We ran r2SCAN+U on Li4Ti3O7 in R3 (no spin) and found that its formation enthalpy is -2.8 eV/atom.

We ran PBE on cubic Mn5O8 in F-43m, #216 and found that its formation enthalpy is -1.6 eV/atom.

We ran r²SCAN on orthorhombic Ba3SiO3 in Cmce, #64 and found that its formation enthalpy is -2.5 eV/atom.

We ran r²SCAN on hexagonal lithium borocarbide (LiBC) in P-6m2, #187 and found that its formation enthalpy is -0.4 eV/atom.

We ran r²SCAN on tetragonal CuNiEuP2 in I-4m2, #119 and found that its formation enthalpy is -0.8 eV/atom.

We ran r2SCAN+U on MnO in F-43m and found that its formation enthalpy is -2.0 eV/atom. Measurements on MnO (cubic, Fm-3m) find a formation enthalpy of -385.1 kJ/mol (298 K).

We ran r2SCAN+U on Cs5Ni2Cl9 in C2/m and found that its formation enthalpy is -1.8 eV/atom.

We ran r²SCAN on Sc4AsP2 in R-3m and found that its formation enthalpy is -1.4 eV/atom.

When orthorhombic MgCuO2 in Pmma, #51 is calculated with r²SCAN, the formation enthalpy is -1.8 eV/atom.

We ran r²SCAN on ZnGeTeO6 in P312 and found that its formation enthalpy is -1.4 eV/atom.

We ran r2SCAN+rVV10 on chalcopyrite NaPN2 in I-42d and found that its formation enthalpy is -0.9 eV/atom.

We ran PBE on monoclinic moly disulfide (MoS2) in Pm, #6 and found that its formation enthalpy is -0.8 eV/atom. Experiment gives MoS2 (P63/mmc) a formation enthalpy of -276.1 kJ/mol (single crystal, 298 K).

When cinnabar-type HgSe in P3121 is calculated with r2SCAN+rVV10, the formation enthalpy is -0.3 eV/atom. Measurements on HgSe (sphalerite, F-43m) find a formation enthalpy of -58.6 kJ/mol.

When tetragonal caustic soda (NaOH) in I41md, #109 is calculated with r²SCAN, the formation enthalpy is -1.4 eV/atom. When NaOH (Cmcm) is measured, the formation enthalpy is -425.8 kJ/mol (powder, 298.15 K, solution calorimetry in water).

We ran PBE on cubic Bi4Pd3Zr3 in I-43d, #220 and found that its formation enthalpy is -0.4 eV/atom.

We ran r2SCAN+U on hexagonal barium monoferrite (BaFe2O4) in P-62m, #189 and found that its formation enthalpy is -2.2 eV/atom.

When hexagonal SnPtEr in P-62m, #189 is calculated with PBE, the formation enthalpy is -1.1 eV/atom.

We ran r²SCAN on HfNiBC in Pm and found that its formation enthalpy is -0.4 eV/atom.

When hexagonal YOHSe in P63mc, #186 is calculated with r2SCAN+rVV10, the formation enthalpy is -2.2 eV/atom.

We ran r2SCAN+U on Pb2MnWO6 in Pnma and found that its formation enthalpy is -1.9 eV/atom.

We ran r²SCAN on orthorhombic barium metaborate (BaB2O4) in P212121, #19 and found that its formation enthalpy is -2.9 eV/atom.

When rhombohedral LuLiTe2 in R-3m, #166 is calculated with HSE06, the formation enthalpy is -1.4 eV/atom.

When hexagonal Sn6Mn6Th in P6/mmm, #191 is calculated with r2SCAN+rVV10, the formation enthalpy is -0.2 eV/atom.

When tetragonal Y3TlLi4O8 in P-4m2, #115 is calculated with r²SCAN, the formation enthalpy is -2.7 eV/atom.

When OsAsSe in P21/c is calculated with r²SCAN, the formation enthalpy is -0.3 eV/atom.

We ran HSE06 on CaCuO2 in P4/mmm and found that its formation enthalpy is -1.8 eV/atom.

When triclinic LiNaB2O4 in P-1, #2 is calculated with r²SCAN, the formation enthalpy is -2.5 eV/atom.

We ran r²SCAN on KCu2F5 in C2/c and found that its formation enthalpy is -2.1 eV/atom.

We ran r²SCAN on orthorhombic AlNi2Mn3 in Cmmm, #65 and found that its formation enthalpy is -0.3 eV/atom.

We ran PBE on Li7Sn2 in Cmmm and found that its formation enthalpy is -0.4 eV/atom. In experiments on it, the formation enthalpy is -366 kJ/mol (taking Li₁₃Sn₅'s enthalpy from a CALPHAD assessment, at 298 K, from hydrogen sorption equilibria).

When Ac2MnMoO6 in P21/c is calculated with r²SCAN, the formation enthalpy is -2.9 eV/atom.

We ran r²SCAN on Li2NiSi in F-43m and found that its formation enthalpy is -0.3 eV/atom.